HSE06@PBE gives NbS₂Cl₂ (C2/m, no. 12) a calculated smallest direct gap of 2.218 eV.
HSE06@PBE predicts that the (010) surface of HfZrSe4 (P21/m) (4.0 Å film) has a calculated smallest direct gap of 2.695 eV.
HSEsol predicts that a (001)-oriented surface of MgHfTiO₅ (C2/m, no. 12) (10.1 Å thin film) has a calculated smallest direct gap of 3.559 eV.
HSE06@PBE predicts that a (001)-oriented surface of zinc tin trioxide (ZnSnO₃) (C2/m, no. 12) (5.9 Å thin film) has a calculated smallest direct gap of 3.660 eV. In the lab, bulk ZnSnO3 (R-3) shows an optical gap of 3.7 eV (at an unstated temperature, by optical absorption).
HSEsol predicts that bismuth selenide iodide (BiSeI) (Pnma, no. 62) has a calculated smallest direct gap of 2.207 eV. Experiment gives BiSeI (Pnma) a smallest direct gap of 1.39 eV (film, room-temperature photoluminescence peak).
PBEsol gives a (010)-oriented surface of InGaPAs (Pm, no. 6) (18.3 Å thin film) a calculated smallest direct gap of 0.909 eV.
HSE06@PBE predicts that a (11-20)-oriented surface of zinc silicon nitride (ZnSiN₂) (R3m, no. 160) (6.1 Å thin film) has a calculated smallest direct gap of 2.736 eV.
HSE06@PBE predicts that a nanosheet of Bi₂Sb₂Se₃Te₃ (Cm, no. 8) (layer number N = 1) has a calculated smallest direct gap of 1.501 eV.
HSE06@PBE gives a (110)-oriented surface of cubic boron monoarsenide (20.4 Å thin film) a calculated smallest direct gap of 2.263 eV. Measurements on bulk BAs (F-43m) find a smallest direct gap of 4.12 eV (298 K, ellipsometry).
LDA predicts that a (11-20)-oriented surface of GaAlAsSb (R3m, no. 160) (8.4 Å thin film) has a calculated smallest direct gap of 1.096 eV.
HSE06@PBE predicts that a sheet of BiSbSeTe2 (C2/m) (1 layer) has a calculated smallest direct gap of 1.456 eV.
LDA gives a (001)-oriented surface of SrCaSi (Pnma, no. 62) (9.1 Å thin film) a calculated smallest direct gap of 0.248 eV.
PBE0@PBE predicts that a (010)-oriented surface of GaAl₃As₃Sb (Cm, no. 8) (10.2 Å thin film) has a calculated smallest direct gap of 2.198 eV.
AM05 gives a (10-10)-oriented surface of MgZnSe₂ (P6₃mc, no. 186) (10.8 Å thin film) a calculated smallest direct gap of 1.864 eV.
PBE+D3(BJ) gives a (100)-oriented surface of BiSbSe₃ (Pnma, no. 62) (11.6 Å thin film) a calculated smallest direct gap of 1.083 eV.
PBE predicts that the (100) surface of La4N2S3 (Pnnm) (10.2 Å film) (remark: doubtful: the cells may differ in a second way, such as a distortion that only some of them made, so their differences needn't come from the stated change) has a calculated smallest direct gap of 1.368 eV.
PBE+D3(BJ) predicts that a (11-20)-oriented surface of In₃Ga₂P₂As₃ (R3m, no. 160) (8.4 Å thin film) has a calculated smallest direct gap of 1.218 eV.
PBE0 predicts that Cd3Hg2S4Se (R3m) has a calculated smallest direct gap of 1.539 eV.
HSE06@PBE predicts that a (001)-oriented surface of pyrite-type HAlO₂ (7.1 Å thin film) has a calculated smallest direct gap of 5.778 eV.
PBE gives a (110)-oriented surface of zinc-blende scandium(III) nitride (6.8 Å thin film) a calculated smallest direct gap of 1.721 eV. Experimentally, bulk ScN (rock-salt, Fm-3m) has a smallest direct gap of 2.1 eV.
HSE06@PBE gives the (11-20) surface of InAlN2 (R3m) (5.0 Å film) a calculated smallest direct gap of 1.708 eV. In experiments on Al0.5In0.5N (alloy, wurtzite, P63mc), the optical gap is 2.56 eV (film, sputtered on sapphire, degenerate n-type 10^20-10^21 cm-3, Burstein-Moss shifted).
LDA predicts that a (0001)-oriented surface of layered hexagonal aluminium nitride (P6₃/mmc, no. 194) (6.3 Å thin film) has a calculated smallest direct gap of 3.797 eV. Measurements on AlN (F-43m) find a smallest direct gap of 5.93 eV (film, spectroscopic ellipsometry).
LDA gives a sheet of 1T-SnSe2 (P-3m1) (3 layers) a calculated smallest direct gap of 0.793 eV. When bulk SnSe2 (P-3m1) is measured, the smallest direct gap is 1.62 eV (optical measurement).
HSE06@PBE gives a (11-20) film of CdZn3S4 (about 8 Å thick (on the ordered crystal's own axes), with Te for the outermost S) a calculated smallest direct gap of 3.198 eV.
PBEsol+D3 gives the (11-20) surface of In2AlP3 (P3m1) (8.2 Å film) a calculated smallest direct gap of 1.611 eV.
HSE03 gives a (110)-oriented surface of trilithium arsenide (Li₃As) (Fm-3m, no. 225) (19.5 Å thin film) a calculated smallest direct gap of 1.639 eV.
PBE gives ilmenite-type zinc metatitanate (R-3, no. 148) a calculated smallest direct gap of 3.101 eV. Measurements on it find a band gap of 3.1 eV.
PBEsol predicts that a (11-20)-oriented surface of GaAlO₃ (R3c, no. 161) (7.3 Å thin film) has a calculated smallest direct gap of 2.258 eV. As measured, GaAlO3 (alloy, R-3c) has a band gap of 6.45 eV (film, XPS energy-loss onset).
LDA predicts that NbNO (I4₁md, no. 109) has a calculated smallest direct gap of 1.432 eV. Measurements on NbNO (P21/c) find a band gap of 2.1 eV (film).
PBE gives a (110)-oriented surface of gallium(III) antimonide (GaSb) (8.6 Å thin film) a calculated smallest direct gap of 1.115 eV. In the lab, bulk GaSb (zinc blende, F-43m) shows a band gap of 0.73 eV (300 K, direct).
GLLB-SC gives a nanosheet of WSeTe (P-3m1, no. 164) (layer number N = 1) a calculated smallest direct gap of 1.881 eV.
PBE+D3(BJ) predicts that WMoTe4 (Cm) has a calculated smallest direct gap of 0.960 eV.